MACE-MPA-0 (machine-learned potential) predicts that ThCr2Si2-type LaNi$_2$As$_2$ (at 1.5 GPa) has an average volume per atom of 17.2 A^3/atom. PBE predicts that ordered TiGe$_{0.5}$Si$_{1.5}$ (#21) (-1.2% uniaxial strain along [001]) has an average volume per atom of 14.5 A^3/atom. PET-MAD-S 1.6 (machine-learned potential) predicts that InBP$_2$ (#160) (+1.2% biaxial strain in the (0001) plane) has an average volume per atom of 18.5 A^3/atom. vdW-DF-cx gives Cd2TeSe (Cm) (-3% uniaxial strain along [010]) an average volume per atom of 30.9 A^3/atom. PBE+D3(BJ) gives AlB$_3$As$_4$ (#187) an average volume per atom of 19.5 A^3/atom. rigid-ion Morse (force field) predicts that theta-aluminium oxide (#12) has an average volume per atom of 8.9 A^3/atom. As measured, Al2O3 (C2/m) has a volume of 9.37 Å³/atom (diffraction). PBEsol gives NiSnC (#216) an average volume per atom of 13.9 A^3/atom. PBEsol gives Li$_4$TaBiNb$_2$O$_{12}$ (#146) (+1.5% uniaxial strain along [0001]) an average volume per atom of 10.8 A^3/atom. PBE predicts that Hf4MoN5 (R-3m) has an average volume per atom of 11.5 A^3/atom. r2SCAN predicts that Sn$_4$PbSi$_3$ (#25) has an average volume per atom of 29.6 A^3/atom. PBE predicts that MnGeO3 (R3c) has an average volume per atom of 10.4 A^3/atom. As measured, MnGeO3 (Pbca) has a volume of 12.20 Å³/atom (diffraction). PBEsol gives alpha-zirconium (#194) an average volume per atom of 22.5 A^3/atom. Measurements on Zr (P63/mmc) find a volume of 23.28 Å³/atom (diffraction). LDA gives YSn3 (Fm-3m) (at 1 GPa) an average volume per atom of 25.9 A^3/atom. GFN1-xTB (tight binding) predicts that Ge$_5$C (#119) has an average volume per atom of 20.2 A^3/atom. PBE+U predicts that Li$_5$Fe$_2$Ni$_5$O$_{12}$ (#5) has an average volume per atom of 8.9 A^3/atom. PBE gives Fe2PCl (P-4m2) an average volume per atom of 15.1 A^3/atom. r2SCAN predicts that MgZnO2 (P3m1) has an average volume per atom of 11.8 A^3/atom. PBE predicts that ordered TiSi$_{0.75}$Ge$_{0.25}$ (#10) (+0.5% biaxial strain in the (001) plane) has an average volume per atom of 15.2 A^3/atom. PET-MAD-S 1.6+D3(BJ) (machine-learned potential) predicts that demicheleite-(I) (bismuth thioiodide) (#62) has an average volume per atom of 31.0 A^3/atom. Experimentally, it has a volume of 29.62 Å³/atom (diffraction). PBEsol predicts that InGaSb2 (P3m1) (+2% biaxial strain in the (0001) plane) has an average volume per atom of 32.5 A^3/atom. PBE predicts that monoclinic AlAs₅AuIn₄P (Cm) has an average volume per atom of 27.2 A^3/atom. MACE-MPA-0 (machine-learned potential) gives GeSiO4 (Cc) an average volume per atom of 19.1 A^3/atom. Tersoff (force field) predicts that ordered Ge$_{0.25}$Si$_{0.75}$ (#160) (at 2 GPa) has an average volume per atom of 20.2 A^3/atom. r2SCAN+D3(BJ) predicts that ordered GaTe$_{0.5}$Se$_{0.5}$ (#187) has an average volume per atom of 27.4 A^3/atom. rev-vdW-DF2 gives ordered In$_{0.25}$Ga$_{0.75}$Se$_{0.75}$S$_{0.25}$ (#156) (+1% biaxial strain in the (0001) plane) an average volume per atom of 25.6 A^3/atom. PET-OMAD-S (machine-learned potential) predicts that elemental antimony (#221) (at 3 GPa) has an average volume per atom of 27.4 A^3/atom. Experiment gives Sb (Pm-3m) at ambient pressure a volume of 31.55 Å³/atom (diffraction). LDA gives WMoS2Te2 (P-6m2) an average volume per atom of 20.4 A^3/atom. revPBE predicts that Ni$_4$AuCuSn$_2$ (#166) has an average volume per atom of 14.6 A^3/atom. GFN1-xTB (tight binding) gives titanium(IV) carbide (#194) an average volume per atom of 11.6 A^3/atom. Experimentally, TiC (Fm-3m) has a volume of 10.13 Å³/atom (diffraction). PET-OMat-S (machine-learned potential) predicts that Sr$_3$AsSb (#221) (at 1.5 GPa) has an average volume per atom of 38.2 A^3/atom. SevenNet-0 (machine-learned potential) gives Ga3PAs2 (Cm) an average volume per atom of 22.7 A^3/atom. LDA gives MnCoGa$_2$ (#225) an average volume per atom of 11.5 A^3/atom. Measurements on MnCoGa2 (Fm-3m) find a volume of 12.47 Å³/atom (diffraction).